First-principles data

According to r²SCAN+rVV10, BaTiSe3 (barium titanium selenide) in Cmc21 has a volume of 25.8 Å3/atom.
In the lab, NaNb3O8 (Pmmn) shows a volume of 14.05 Å³/atom (diffraction). According to DFT-PBEsol, NaNb3O8 (sodium triniobate) in C2/c has a volume of 12.2 Å3/atom.
At the r²SCAN+U level, the cobalt fluoride Co5F14 in P-1 shows a volume of 12.7 Å3/atom.
Experiment gives SrNb2O6 (P21/c) a volume of 13.18 Å³/atom (diffraction). According to DFT-r2SCAN, SrNb2O6 (strontium metaniobate) in P63/mcm has a volume of 14.5 Å3/atom.
Experiment gives SiAs2 (Pa-3) a volume of 18.21 Å³/atom (diffraction). At the r²SCAN+rVV10 level, SiAs2 in Fmm2 shows a volume of 21.7 Å3/atom.
At the DFT-r2SCAN level, the barium bismuth oxide Ba4Bi2O in I4/mmm shows a volume of 37.6 Å3/atom.
At the r²SCAN+U level, the gallium chromium oxide Ga2Cr3O8 in R-3m shows a volume of 10.4 Å3/atom.
According to DFT-r2SCAN, the scandium zirconium tantalum boride ScZrTaB6 in Amm2 has a volume of 9.7 Å3/atom.
According to DFT-r2SCAN, RbEuAs2O7 in R3 has a volume of 18.4 Å3/atom.
According to DFT-PBE, the iron chromium tungsten oxide FeCrWO6 in Cmmm has a volume of 10.7 Å3/atom.
According to r²SCAN+U, the cesium barium cobalt oxide CsBaCo2O5 in Cm has a volume of 16.9 Å3/atom.
According to r²SCAN+rVV10, the sodium thallium telluride NaTlTe2 in I-42d has a volume of 38.8 Å3/atom.
According to DFT-r2SCAN, HfPtAl intermetallic in P63/mmc has a volume of 17.1 Å3/atom.
At the DFT-r2SCAN level, MgPtAl intermetallic in F-43m shows a volume of 18.5 Å3/atom.
At the DFT-r2SCAN level, VI2 in Pnma shows a volume of 32.6 Å3/atom.
According to DFT-r2SCAN, the lithium copper iron oxide LiCu4FeO8 in R3m has a volume of 9.8 Å3/atom.
At the DFT-r2SCAN level, YAu2 in I4/mmm shows a volume of 20.9 Å3/atom.
According to DFT-r2SCAN, KRu2As2 in I4/mmm has a volume of 21.6 Å3/atom.
According to DFT-r2SCAN, MgMnBi in P21/m has a volume of 22.6 Å3/atom.
At the DFT-r2SCAN level, the tantalum niobium beryllium boride Ta2Nb2BeB3 in Pmm2 shows a volume of 11.7 Å3/atom.
According to DFT-r2SCAN, the cesium barium bismuth oxide CsBaBiO4 in I4mm has a volume of 18.6 Å3/atom.
In experiments on CrTi2O5 (C2/c), the volume is 10.37 Å³/atom (diffraction). According to r²SCAN+U, the chromium titanium oxide CrTi2O5 in Pmma has a volume of 10.9 Å3/atom.
In the lab, BiFeO3 (R3c) shows a volume of 12.40 Å³/atom (10 K, diffraction). According to r²SCAN+U, BiFeO3 in Cc has a volume of 13.6 Å3/atom.
At the DFT (LDA) level, Gd2Mg3Tl3 intermetallic in Fmmm shows a volume of 23.5 Å3/atom.
At the DFT-r2SCAN level, the zinc iron sulfide ZnFe4S5 in P4/n shows a volume of 20.0 Å3/atom.
At the DFT-r2SCAN level, the strontium zirconium rhenium oxide Sr2ZrReO6 in I4/m shows a volume of 13.3 Å3/atom.
According to DFT-r2SCAN, the potassium platinum selenide K2Pt3Se4 in Fmmm has a volume of 26.5 Å3/atom.
At the DFT-PBE level, the chromium tin oxide Cr2SnO6 in P42/mnm shows a volume of 10.6 Å3/atom.
According to r²SCAN+U, the rubidium strontium oxide Rb2Sr3O4 in P-3m1 has a volume of 21.9 Å3/atom.
In experiments on Mn4SiO4(TeO3)Br2 (P21/m), the volume is 15.41 Å³/atom (293 K, diffraction). At the r²SCAN+U+rVV10 level, Mn4SiO4(TeO3)Br2 in P21/m shows a volume of 15.2 Å3/atom.
According to r²SCAN+U, the calcium iron vanadium oxide CaFeVO4 in Pnma has a volume of 12.6 Å3/atom.
According to DFT-PBE, Ti4ON4 in I4/m (no spin) has a volume of 10.2 Å3/atom.